Calculated properties

Task: estimate the r²SCAN result for TiNbC (R-3m).
Answer: density of electronic states g(E) within roughly 0.2 eV on either side of the Fermi level 0.606 states/eV per atom, intraband plasma frequency ω_p (isotropic average) 3.460 eV, ab-plane unscreened plasma frequency 3.726 eV, bare c-axis plasma frequency ω_p,c 2.855 eV, directionally averaged resistivity–mean free path product 15.34 10⁻¹⁶ Ω m² and in-plane ρλ product 13.33 10⁻¹⁶ Ω m²

Task: estimate the HSE06 result for In3AlAs4 (R3m).
Answer: volume 27.0 Å³ per atom

Q: What does r²SCAN give for 2H-YCuO2 (P63/mmc) (strained +1.2% in shear between [11-20] and [1-100]) (remark: without LO-TO splitting)?
A: The maximum zone-center phonon frequency (no LO-TO splitting) is 733 cm-1.

Q: What does MVS give for Y2Se3 (R-3c)?
A: The directional harmonic mean hole mass ⟨1/m_h*⟩⁻¹ is 0.562 m_0.

Task: estimate the GGA-PBEsol result for Zr2TiNi (P4/mmm).
Answer: formation energy from the elements -0.19 eV/atom

When Sb2Te (P-3m1) is measured, the highest zone-centre phonon is 162 cm⁻¹ (film, Raman at room temperature).
Task: estimate the r2SCAN+D3(BJ) result for Sb2Te (P4/nmm) (remark: without LO-TO splitting).
Answer: maximum zone-center phonon frequency (no LO-TO splitting) 147 cm-1

Q: What does r²SCAN give for Ba2Li3Ge (R-3m) (remark: doubtful: it relaxed to a cell whose proportions differ from the given one's by over 8%)?
A: The elastic constant C33 is 19.43 GPa, the elastic constant C44 is 2.22 GPa, the ν (Hill average) is 0.371, the polycrystalline longitudinal elastic wave velocity v_l is 2.656 km s⁻¹, the transverse acoustic velocity v_T in polycrystalline form is 1.203 km s⁻¹ and the Θ_D (elastic) is 130.2 K.

Task: estimate the r²SCAN result for Cd2Zn4S3Te3 (P3m1).
Answer: lowest zone-center optical phonon frequency (negative if imaginary) 20.41 cm-1, average lattice thermal conductivity at 300 K 2.886 W/mK, phonon thermal conductivity perpendicular to the c-axis at 300 K 3.380 W/mK and isotropic average of the lattice thermal conductivity tensor at 300 K in the absence of isotopic disorder 2.936 W/mK

Q: What does HISS give for K2SeO4 (I4/mmm)?
A: The theoretical band-gap energy is 2.52 eV.

Task: estimate the HSE12s result for Sr2RuAlO6 (Fm-3m) (+1.5% biaxial strain in the (001) plane) (remark: not the ground state).
Answer: net magnetization 0.30 μB/atom

Task: estimate the PET-OMat-S+D3(BJ) (machine-learned potential) result for Ba4Li3AgAs4 (Imm2).
Answer: formation energy from the elements -0.94 eV/atom

Q: What does PET-OMat-S (machine-learned potential) give for LuAu2GaS4 (I-4)?
A: The formation energy from the elements is -0.70 eV/atom.

Task: estimate the SevenNet-l3i5 (machine-learned potential) result for MoSiC2 (P63mc).
Answer: volume 11.5 Å³ per atom

Task: estimate the HSE06 result for ZrMoGe2Sb2 (P4mm).
Answer: volume 19.2 Å³ per atom

Q: What does PET-OMat-S (machine-learned potential) give for Hg4SSe2Te (P4/mmm)?
A: The formation energy from the elements is 0.00 eV/atom.

Task: estimate the r2SCAN+D3(BJ) result for Sr3Ga3Ge2SbO14 (P321) (+1.5% biaxial strain in the (0001) plane).
Answer: energy relative to the unstrained structure 3.155 meV/atom and average in-plane stress (tensile positive) 2.457 GPa

Q: What does HSE06+D3(BJ) give for H2InBr5 (P1)?
A: The volume is 28.1 Å³ per atom.

Q: What does GGA-PBEsol give for AgSbSe (Pnma)?
A: The volume is 28.5 Å³ per atom.

Task: estimate the optB88-vdW result for In2SSe2 (Cc).
Answer: CBM effective mass 0.15 m_0

Task: estimate the r²SCAN result for LaBiO2Se (P21/m).
Answer: CBM effective mass 0.83 m_0

Q: What does r²SCAN give for Sr4ZnIn (P4/mmm)?
A: The volume is 39.1 Å³ per atom.

Task: estimate the GGA-PBEsol result for Y3RuAu2 (P4/mmm).
Answer: in-plane ρλ product 12.90 10⁻¹⁶ Ω m², ρ × λ parallel to the c axis 12.59 10⁻¹⁶ Ω m², ν (Hill average) 0.334, polycrystalline longitudinal elastic wave velocity v_l 3.983 km s⁻¹, transverse acoustic velocity v_T in polycrystalline form 1.989 km s⁻¹ and Θ_D (elastic) 240.2 K

Q: What does SevenNet-0+D3(BJ) (machine-learned potential) give for Hg2SiS4 (I-42m) (remark: without LO-TO splitting)?
A: The maximum zone-center phonon frequency (no LO-TO splitting) is 496 cm-1.

Task: estimate the HSE06 result for WNi2Pd2 (Cm).
Answer: formation energy from the elements 0.01 eV/atom